{"formula": "rhombohedral Nd₂Fe₄Ir₁₃", "sg": "R3m", "xc": "r2SCAN", "average volume per atom [Å³/atom]": 15.7}
{"formula": "monoclinic Cd₂Ge₂As₃P", "sg": "C2", "xc": "r2SCAN", "average volume per atom [Å³/atom]": 24.5}
{"formula": "tetragonal MgIn₂SnN₄", "sg": "I4̄2m", "xc": "r2SCAN", "average volume per atom [Å³/atom]": 14.8}
{"formula": "β-strontium carbodiimide", "sg": "R3̄m", "xc": "r2SCAN", "average volume per atom [Å³/atom]": 17.2, "experiment": "volume 17.12 Å³/atom (293 K, diffraction)"}